wurtzite boron phosphide, +1.6% [0001] uniaxial strain by PBEsol => V/N 11.7 A^3/atom; vs observed: unstrained BP (F-43m): volume 11.68 Å³/atom (diffraction)
Hg3ZnSeSTe2 [Amm2] by OFR2 => formation energy -0.27 eV/atom
B1 indium arsenide by r2SCAN+SOC => electronic DOS in a window of about ±0.2 eV centered on the Fermi energy 0.537 states/eV per atom, avg. Fermi velocity vF 7.714 10⁵ m/s
Fe2Sb2O7 [C2/m] by mTASK (remark: not the ground state) => calculated bandgap energy 0.00 eV
Au2SnS2Se [Cmc2_1] by PBEsol => lowest zone-center optical phonon frequency (negative if imaginary) 27.05 cm⁻¹, ⟨ε∞⟩ 8.214, static refractive index n(0) averaged over directions 2.866
LuAlSi [I4_1md] by r2SCAN+SOC => formation energy -0.54 eV/atom
Cs3AsS3 [R3m] by PBEsol => V/N 33.9 A^3/atom
La2C2N4ClF [Pm] by r2SCAN => static dielectric constant 13.6
Zr3MoRu2 [P4/mmm] by HSE06 => calculated bandgap energy 0.00 eV
KHBr2 [C2/c] by PBEsol => θD from elastic constants 117.2 K
Pd4AuSn [C2/m], +1.5% [001] uniaxial strain by SevenNet-0 (machine-learned potential) => V/N 16.8 A^3/atom
HfNb2VN4 [P3m1] by LDA => formation energy -1.57 eV/atom
NiCo4Pd [P2/m] by r2SCAN => lowest zone-center optical phonon frequency (negative if imaginary) 94.14 cm⁻¹
MgCaO2 [R-3m], -2.4% (0001) biaxial strain by r2SCAN+D3(BJ) (remark: without LO-TO splitting) => highest Γ-point phonon frequency 561 cm⁻¹
MgLa3Y2 [P4/mmm], -1.5% [110] uniaxial strain by r2SCAN (remark: doubtful: it relaxed to a cell whose proportions differ from the given one's by over 8%) => electronic DOS in a window of about ±0.2 eV centered on the Fermi energy 1.411 states/eV per atom, strain energy Es 0.485 meV atom⁻¹, σ_uniaxial (tensile > 0) -0.276 GPa
Cd3FeCu2O6 [C2/m] by r2SCAN => formation energy -1.00 eV/atom
WZrSi2 [P2_1/m] by PET-OMat-S (machine-learned potential) => B0 175 GPa
NaLaLi2Cl6 [R3] by r2SCAN => maximum zone-centre vibrational frequency of the computational cell 271.8 cm⁻¹
CaCu3B [P-6m2] by vdW-DF-C09 => electronic DOS in a window of about ±0.2 eV centered on the Fermi energy 0.443 states/eV per atom
AgAlSTe [I2_12_12_1] by rev-vdW-DF2 => V/N 25.9 A^3/atom
H5NBr2 [Imm2], at 4 gigapascals by LDA => V/N 12.6 A^3/atom
Sb3Se2 [R-3m] by PBEsol+SOC => calculated bandgap energy 0.00 eV
KLuPo2 [P6_3/mmc] by PBEsol => θD from elastic constants 149.6 K
ZrMoRu [I4mm] by PBEsol => B0 211 GPa